First-principles data

GeYSbS4 (I-4m2); PW91; computed energy band gap: 0.00 eV
Na6AsPSe8 (P-4), biaxially strained by -1.5% in the (001) plane; DFT-PBE; computed energy band gap: 0.70 eV
GeSi2O6 (C222), biaxially strained by -1% in the (100) plane; DFT (LDA); computed energy band gap: 4.58 eV
GeSi7 (P-43m), biaxially strained by -2.25% in the (001) plane; HSE06@PBE; computed energy band gap: 0.74 eV
rutile SnO2 (P42/mnm); HSE06@PBE; computed energy band gap: 2.72 eV [lab value: band gap = 3.6 eV (bulk)]
Li3AlH6 (R-3); DFT-PBE; computed energy band gap: 3.64 eV
2H delafossite silver indium oxide; B3LYP; computed energy band gap: 1.91 eV [lab value: AgInO2 (3-layer polytype, R-3m): band gap = 2.1 eV (powder, diffuse reflectance)]
hexagonal tungsten monocarbide, external pressure of 8 GPa; DFT-PBEsol; computed energy band gap: 0.00 eV [lab value: WC (P-6m2) at ambient pressure: band gap = 0 eV (a metal, no gap)]